First-principles data

1. Cl1 I2 Lu1 (space group P2_1/m): rVV10 Voigt–Reuss–Hill shear modulus 8.43 GPa, Young's modulus (Voigt–Reuss–Hill average) 21.97 GPa, maximum zone-centre vibrational frequency of the computational cell 224.1 cm⁻¹, Poisson's ratio (Voigt–Reuss–Hill average) 0.303
2. Ga1 Li1 Te2 (space group P3m1): DFT-HSE06 calculated bandgap 0.0 eV [observed: Ga1 Li1 Te2 (I-42d): band gap = 2.41 eV]
3. NbPt (space group P4/mmm): DFT-r2SCAN unit-cell edge length a 2.804 angstrom, lattice constant c 4.108 angstrom, ρ 14.80 g cm⁻³, mean nearest-neighbour distance 2.804 angstrom
4. Au1 Pt2 Zn3 (space group P4/mmm): DFT-r2SCAN volume per atom 15 Å3/atom
5. As2 Ca1 Mg1 Rb2 (space group P-4m2): N12 calculated minimum direct band gap 1.095 eV
6. C1 Sn7 (space group Pmm2), -0.75% [001] uniaxial strain: SevenNet-l3i5 (machine-learned potential) lowest optical-branch frequency at the BZ center (negative for an imaginary mode) 30.13 cm⁻¹
7. V2ReCuAs2 (space group Imma): optPBE-vdW volume per atom 15 Å3/atom
8. Ba2LaO3F (space group P4/nmm): DFT-HSE06 calculated bandgap 3.9 eV
9. Nb4 Ni1 (space group Fmmm), at 12 GPa: vdW-DF2 D(E) averaged from about 0.2 eV below to about 0.2 eV above EF 1.036 states/eV per atom
10. Cs1 Li2 Rb1 S4 Sn2 (space group Cm): DFT-PBEsol lowest optical-branch frequency at the BZ center (negative for an imaginary mode) 24.18 cm⁻¹, average electronic part of the relative permittivity 5.313, n∞ (orientational average) 2.305
11. Al1 Au1 Hf1 (space group P-6m2): DFT-PBEsol volume per atom 18 Å3/atom
12. In1 Se2 Y1 (space group R-3m): PET-OMat-S (machine-learned potential) Voigt–Reuss–Hill shear modulus 21.84 GPa, Young's modulus (Voigt–Reuss–Hill average) 54.68 GPa, C11 67.03 GPa, C12 17.45 GPa, C13 23.53 GPa, C33 67.61 GPa
13. Ge5 Sb3 (space group Pm-3m): DFT (LDA) D(E) averaged from about 0.4 eV below to about 0.4 eV above EF 0.504 states/eV per atom
14. Cd1 Sb2 Si1 (space group I-42d): DFT-PBEsol E_f 0.1 eV atom⁻¹
15. Al1 Cu2 Mg2 (space group Immm): vdW-DF-C09 D(E) averaged from about 0.2 eV below to about 0.2 eV above EF 0.309 states/eV per atom
16. KAgZn3O4 (space group Cm): DFT-HSE06 E_f -1.2 eV atom⁻¹